We ran HSE on the (110) surface of Rb4Hg2O (C2/m) (12.4 Å film) and found that its calculated band gap is 0.00 eV.
We ran GGA-PBEsol on a (110)-oriented RhCoNiAl₃ surface (P4mm, no. 99) (4.1 Å slab) and found that its work function is 4.85 eV.
When Y4SiSbTe2 (P2/m) is calculated with DFT-LDA, the density of states within about 0.4 eV of the Fermi level is 0.307 states/eV per atom.
When SrAl₂As₂ (P6₃/mmc, no. 194) is calculated with MACE-MPA-0 (machine-learned potential), the elastic constant C44 is 44.66 GPa, the Poisson's ratio (Hill average) is 0.231, the longitudinal speed of sound in a polycrystal is 5.401 km/s, the transverse speed of sound in a polycrystal is 3.193 km/s and the elastic Debye temperature is 360.9 K.
We ran r²SCAN on Pd at the Mg position (Pd_Mg) (site 1 of 2) in Mg₂SiO₄ (P-3m1, no. 164) (site fraction 1/8) and found that its net spin moment of the cell is 2 μB and its largest spin moment on one atom is 1.471 μB.
When CaZn₂TeO₆ (R3, no. 146) is calculated with PBEsol+D3(BJ), the hole mass (harmonic mean over directions) is 3.455 m_e.
When a (110)-oriented LaPdIn₄ surface (Cmcm, no. 63) (8.8 Å slab) is calculated with HISS, the calculated band gap is 0.00 eV.
When a (110)-oriented MgAg₈Sn₂ surface (C2/m, no. 12) (7.9 Å slab) is calculated with r²SCAN, the density of states within about 0.2 eV of the Fermi level is 0.405 states/eV per atom.
We ran r²SCAN+SOC on a (11-20)-oriented HfZrAsP surface (P-3m1, no. 164) (9.2 Å slab) and found that its work function is 3.93 eV.
We ran GGA-PBEsol on Sb3AsN4O4 (P1) and found that its static dielectric constant is 8.2.
When In at the Pd position (In_Pd) (4-fold site) in Y₂Pd₃RhGe₄ (C222, no. 21) (site fraction 1/9) is calculated with GGA-PBEsol (remark: doubtful: it relaxed to a cell whose proportions differ from the given one's by over 8%), the substitution energy is 1.61 eV.
We ran HSE on a (101)-oriented MgSc₄Al₅ surface (P4/mmm, no. 123) (6.2 Å slab) and found that its calculated band gap is 0.00 eV.
When Co at the Cu position (Co_Cu) in Ca₂YCu₂ (P4/mbm, no. 127) (site fraction 1/12) is calculated with r²SCAN+rVV10, the density of states within about 0.4 eV of the Fermi level is 0.705 states/eV per atom.
We ran r²SCAN on Ag at the Ta position (Ag_Ta) (3-fold site) in epsilon-TaN (P-62m, no. 189) (11.1% Ag doping) and found that its density of states within about 0.4 eV of the Fermi level is 0.245 states/eV per atom.
When Fe at the Mg position (Fe_Mg) in wurtzite MgTe (P6₃mc, no. 186) (site fraction 1/24) is calculated with DFT-LDA, the net spin moment of the cell is 3.998 μB and the largest spin moment on one atom is 3.194 μB.
When Li₃Ce₂C₄O₁₂F (P6₃/mmc, no. 194) is calculated with HISS, the magnetic moment is 0.09 μB per atom.
When MgMoO4 (C2/m) is measured, the optical gap is 4.97 eV (the energy at which the edge's Urbach tails converge, from 100 to 500 K, by optical absorption, on a single crystal). We ran DD-r²SCANH on Hf substituting for Mo in wolframite-type MgMoO4 (P2/c) (1 in 4) (remark: doubtful) and found that its calculated widest gap near the Fermi level is 2.747 eV.
When a (010)-oriented LaIrAl surface (Pnma, no. 62) (4.2 Å slab) is calculated with r²SCAN+SOC, the density of states within about 0.2 eV of the Fermi level is 0.551 states/eV per atom.
We ran HSE06+D3(BJ) on a neutral Se vacancy (site 2 of 3) in TaMo2S3Se3 (Cm) (27-atom cell) and found that its density of states within about 0.4 eV of the Fermi level is 0.269 states/eV per atom.
We ran GGA-PBEsol on a (100)-oriented Zr₂ZnIn surface (I4/mmm, no. 139) (6.5 Å slab) and found that its work function is 3.79 eV.
We ran HSE on a (10-10) slab of SrPt₂CuSi₂ (slab thickness of about 11 Å, indexed in the ordered cell, Pt atoms nearest the surface replaced with Ni) (remark: doubtful) and found that its density of states within about 0.2 eV of the Fermi level is 0.264 states/eV per atom.
We ran r²SCAN on a rhenium-on-tin substitution (6-fold site) in Pt-Sn compound Pt2Sn3 (No. 194) (with 16.7% rhenium) and found that its density of states within about 0.4 eV of the Fermi level is 0.301 states/eV per atom, its spin polarisation near the Fermi level is 25.85 %, its net spin moment of the cell is 1.695 μB and its largest spin moment on one atom is 1.725 μB.
We ran TASK on Ag₂Cr₂SnS₆ (C2/m, no. 12) and found that its magnetic moment is 0.55 μB per atom.
When a neutral missing Pd atom (v_Pd) in Pd₃AuP₈ (R-3, no. 148) (24-atom simulation cell) is calculated with GGA-PBEsol, the density of states within about 0.4 eV of the Fermi level is 0.328 states/eV per atom.
When Ba at the Ca position (Ba_Ca) (next to 4 As and 6 Pt) in CaPtAs (Pmc2₁, no. 26) (site fraction 1/8) is calculated with r²SCAN+rVV10+SOC (remark: doubtful: it includes the strain energy of another functional's geometry), the substitution energy is 0.57 eV.
We ran DFT-LDA on the (10-10) surface of SrAu2AgZn2 (P-3m1) (11.6 Å film) (remark: doubtful) and found that its density of states within about 0.2 eV of the Fermi level is 0.404 states/eV per atom.
We ran N12-SX on a (10-10)-oriented LaAuS₂ surface (R-3m, no. 166) (7.7 Å slab) and found that its calculated smallest direct gap is 0.623 eV.
We ran r²SCAN on Y₄As₂PSb (Cmmm, no. 65) and found that its density is 5.365 g/cm³, its mean distance to the nearest neighbour is 2.899 Å, its lattice constant a is 8.348 Å, its lattice constant b is 11.77 Å, its lattice constant c is 4.146 Å and its mean distance from As to its 6 nearest neighbours is 2.944 Å.
We ran PET-OMAD-S (machine-learned potential) on HfZrTa₂W₄C₈ (P-1, no. 2) and found that its formation energy is -0.39 eV per atom.
When Sr at the Rb position (Sr_Rb) in Rb₂MnBr₄ (I4/mmm, no. 139) (site fraction 1/8) is calculated with vdW-DF-C09 (remark: doubtful), the net spin moment of the cell is 0.059 μB and the largest spin moment on one atom is 4.225 μB.
When Co₃Pd₂Ni₃ (Pmmm, no. 47) is calculated with GGA-PBEsol, the density of states within about 0.4 eV of the Fermi level is 1.267 states/eV per atom, the spin polarisation near the Fermi level is -71.19 % and the largest spin moment on one atom is 1.817 μB.
We ran rVV10 on a (10-10) slab of La₃Pt₂NiSn₃ (slab thickness of about 13 Å, indexed in the ordered cell, La atoms nearest the surface replaced with Lu) and found that its work function is 3.98 eV.